DFT results

wurtzite InN (P63mc) by DFT (LDA) (remark: without LO-TO splitting) => ω_max(Γ) 579 cm^-1 [experimental value: InN (F-43m): highest zone-centre phonon 457 cm⁻¹ (film, Raman scattering)]
Al3P2As (No. 21), under 3 GPa pressure by DFT (r2SCAN) (remark: without LO-TO splitting) => ω_max(Γ) 462 cm^-1
ZrSnO4 (Cmmm), at 2 GPa by hybrid DFT (HSE06) (remark: without LO-TO splitting) => ω_max(Γ) 787 cm^-1
RuRh2Pt (No. 139) by DFT (PBEsol) (remark: without LO-TO splitting) => ω_max(Γ) 217 cm^-1
AuZn2AlTe4 (I-42m) by DFT (PBEsol) (remark: without LO-TO splitting) => ω_max(Γ) 309 cm^-1
CuNi3In4 (Im-3m) by MACE-MPA-0 (machine-learned potential) (remark: without LO-TO splitting) => ω_max(Γ) 185 cm^-1
pyrite-type PtSb2 (Pa-3), -2.25% biaxial strain in the (001) plane, other dimensions held by DFT (r2SCAN) (remark: without LO-TO splitting) => ω_max(Γ) 214 cm^-1 [experimental value: unstrained PtSb2 (Pa-3): highest zone-centre phonon 202 cm⁻¹ (single crystal, 295 K, far-infrared reflectivity)]
Au2HgGeTe4 (No. 121), +1% [100] uniaxial strain, lateral dimensions fixed by PET-MAD-S 1.6 (machine-learned potential) (remark: without LO-TO splitting) => ω_max(Γ) 198 cm^-1
CsCl-type RhIn (No. 221) by hybrid DFT (HSE06) (remark: without LO-TO splitting) => ω_max(Γ) 175 cm^-1
cubic MnZrF6, (001) biaxial strain, ε = -1% by DFT (PBEsol) (remark: without LO-TO splitting) => ω_max(Γ) 643 cm^-1
Pb3HgSTe3 (No. 160) by DFT (LDA) (remark: without LO-TO splitting) => ω_max(Γ) 183 cm^-1
wurtzite ZnS (P63mc) by HISS (remark: without LO-TO splitting) => ω_max(Γ) 348 cm^-1 [experimental value: ZnS (F-43m): highest zone-centre phonon 277 cm⁻¹ (Raman scattering at room temperature)]
SnSb2Te4 (No. 166), (0001) in-plane biaxial strain of +2.4%, no out-of-plane cell relaxation by BEEF-vdW (remark: without LO-TO splitting) => ω_max(Γ) 147 cm^-1 [experimental value: unstrained SnSb2Te4 (rhombohedral septuple-layer, R-3m): highest zone-centre phonon 162.4 cm⁻¹ (single crystal, 300 K, Raman)]
MgMnNi4Au2N2 (No. 139), (100) biaxial strain, ε = -3% by MACE-MPA-0 (machine-learned potential) (remark: not the ground state; without LO-TO splitting) => ω_max(Γ) 618 cm^-1
CaAu2Si2 (No. 139) by HISS (remark: without LO-TO splitting) => ω_max(Γ) 466 cm^-1
Be3Hg2ZnS6 (No. 156) by hybrid DFT (HSE06) (remark: without LO-TO splitting) => ω_max(Γ) 653 cm^-1
BaCu4P2 (Cmmm) by DFT (r2SCAN) (remark: without LO-TO splitting) => ω_max(Γ) 340 cm^-1
Mg6AgSn (P4/mmm) by DFT (PBEsol) (remark: without LO-TO splitting) => ω_max(Γ) 267 cm^-1
AcKSe2 (No. 166), (0001) in-plane biaxial strain of -3%, no out-of-plane cell relaxation by DFT (r2SCAN) (remark: without LO-TO splitting) => ω_max(Γ) 158 cm^-1
Sc2CH2 (No. 164) by DFT (r2SCAN) (remark: without LO-TO splitting) => ω_max(Γ) 1171 cm^-1
Na2RaSiS4 (No. 121) by r2SCAN+D3(BJ) (remark: without LO-TO splitting) => ω_max(Γ) 508 cm^-1
Pd4InGaAl4 (No. 12), under 9 GPa pressure by DFT (PBEsol) (remark: without LO-TO splitting) => ω_max(Γ) 370 cm^-1
Li2PbGeCl6 (R3) by DFT (PBEsol) (remark: without LO-TO splitting) => ω_max(Γ) 288 cm^-1
SrPbHf2O6 (No. 44), -2% uniaxial strain parallel to [001] by DFT (r2SCAN) (remark: without LO-TO splitting) => ω_max(Γ) 821 cm^-1